Computed values

Crystal & Space group & System & Functional & Remark & Result & experimental value \\
\hline
LiPtSc$_2$ & Fm$\bar{3}$m & - & r2SCAN meta-GGA & - & magnetic moment per atom 0.00 μ_B/atom & - \\
orthorhombic NiSi & Pnma & - & r2SCAN+rVV10 & - & ΔH$_f$ -0.49 eV per atom & formation enthalpy = -86.3 kJ/mol, or -0.447 eV/atom \\
Li3AlF6 & R3 & - & r2SCAN meta-GGA & - & E$_{hull}$ (compound itself excluded from the hull) -21 meV atom⁻¹ & - \\
tetragonal Ruddlesden-Popper Hf$_2$O$_7$Sr$_3$ & - & - & DFT (PBE) & - & magnetic moment per atom 0.00 μ_B/atom & - \\
ordered Rb$_{0.5}$Na$_{0.5}$YO$_2$ & P2/m & - & HSE06 hybrid DFT & - & calculated band gap E$_g$ 5.07 eV & - \\
CsNaAg4Te3 & P4/mmm & - & DFT (PBE) & - & ΔH$_f$ -0.42 eV per atom & - \\
ReV & Pm$\bar{3}$m & - & r2SCAN meta-GGA & - & volumetric mass density 14.28 g cm⁻³; cohesive energy 6.55 eV per atom; DOS(E$_F$) 0.43 per eV per atom & - \\
F$_3$O$_3$PSr$_2$ & Cc & - & r2SCAN meta-GGA & - & ΔH$_f$ -3.47 eV per atom & - \\
Cs4CuNi3O8 & Amm2 & - & r2SCAN meta-GGA & - & volumetric mass density 4.27 g cm⁻³; cohesive energy 3.98 eV per atom & - \\
B$_2$Nb$_2$Os & P4/mbm & - & DFT (PBE) & - & magnetic moment per atom 0.00 μ_B/atom & - \\
GeLaTe & I4/mmm & - & DFT (PBE) & - & volume 28.6 Å3/atom & - \\
Ba$_3$O$_4$Sn$_2$Te$_3$ & R3m & - & r2SCAN+rVV10 & - & volume 27.5 Å3/atom & - \\
PrCdSb2 & P4/nmm & - & r2SCAN+rVV10 & 4f levels left out & calculated band gap E$_g$ 0.00 eV & - \\
GaGeTi & I4$_1$/amd & - & r2SCAN meta-GGA & - & volume 15.8 Å3/atom & - \\
BaH$_3$Ni & Pm$\bar{3}$m & - & r2SCAN meta-GGA & - & ΔH$_f$ -0.36 eV per atom & - \\
L21 Ru$_2$SiV & - & - & r2SCAN meta-GGA & - & ΔH$_f$ -0.64 eV per atom & - \\
chalcopyrite CuS$_2$Tl & - & - & r2SCAN meta-GGA & - & volumetric mass density 6.19 g cm⁻³; cohesive energy 3.29 eV per atom; DOS(E$_F$) 0.02 per eV per atom & density = 6.32 g/cm³ (chalcopyrite) \\
AgMnO$_2$ & C2/m & double counting: following, kelvin: 600 & PBEsol+DMFT at 600 K, paramagnetic & - & DMFT gap in the paramagnetic phase 1.6 eV; maximum persistent local moment μ$_{loc}$ (one Cartesian component, paramagnetic DMFT) 3.9 μB; largest DMFT instantaneous local moment m$_{inst}$ along the spin quantisation axis 3.97 μB & AgMnO2 (C2/m): band gap = 1.43 eV (powder, indirect optical transition) \\
ordered MgHf$_{0.5}$Ti$_{0.5}$O$_3$ & R3 & - & r2SCANh & - & calculated minimum vertical gap between the valence and conduction bands 4.69 eV; volumetric mass density 5.75 g cm⁻³; E$_{hull}$ (compound itself excluded from the hull) 62 meV atom⁻¹ & - \\
TlFeBr3 & Pnma & - & r2SCAN+U & - & ΔH$_f$ -0.91 eV per atom & - \\
BHS & P2$_1$3 & - & r2SCAN meta-GGA & - & magnetic moment per atom 0.00 μ_B/atom & - \\
Ba$_2$OS$_3$Si & P2$_1$/m & - & DFT (PBE) & - & magnetic moment per atom 0.00 μ_B/atom & - \\
Ni4CoO5 & I4/m & transition: Néel & r2SCAN+U fit to orders, Monte Carlo & - & Néel temperature from energy mapping 332 K & - \\
Dy$_2$O$_3$ & R$\bar{3}$ & - & r2SCAN meta-GGA & 4f moments left out & magnetic moment per atom 0.00 μ_B/atom & - \\
brownmillerite-type Fe$_2$O$_5$Sr$_2$ & Ima2 & - & DFT (PBE) & - & ΔH$_f$ -2.05 eV per atom & formation enthalpy = -509.6 kcal/mol, or -2.455 eV/atom (298 K) \\
CdS$_4$SnTl$_2$ & I$\bar{4}$2m & - & r2SCAN+rVV10 & - & ΔH$_f$ -0.58 eV per atom & - \\
U3Sb2As3 & P21/m & - & r2SCAN+rVV10 & - & magnetic moment per atom 0.36 μ_B/atom & - \\
ordered Cs$_{1.5}$Na$_{1.5}$Sb & P$\bar{4}$m2 & - & r2SCAN+rVV10 & - & ΔH$_f$ -0.52 eV per atom & - \\
AuSiU & Pnma & - & DFT (PBE) & - & volumetric mass density 12.89 g cm⁻³; E$_{hull}$ (compound itself excluded from the hull) 88 meV atom⁻¹; cohesive energy 4.89 eV per atom; DOS(E$_F$) 2.02 per eV per atom & - \\
Co$_2$NiPd & P4$_2$/mmc & - & r2SCAN meta-GGA & - & ΔH$_f$ 0.04 eV per atom & - \\
As$_2$Te$_3$ & P$\bar{3}$m1 & - & r2SCAN+D4 & - & calculated band gap E$_g$ 0.32 eV & As2Te3 (C2/m): band gap = 1.0 eV (298 K) \\
Ho2O3 & C2/m & - & HSE06 hybrid DFT & 4f levels left out & calculated band gap E$_g$ 5.72 eV & Ho2O3 (Ia-3): band gap = 5.3 eV \\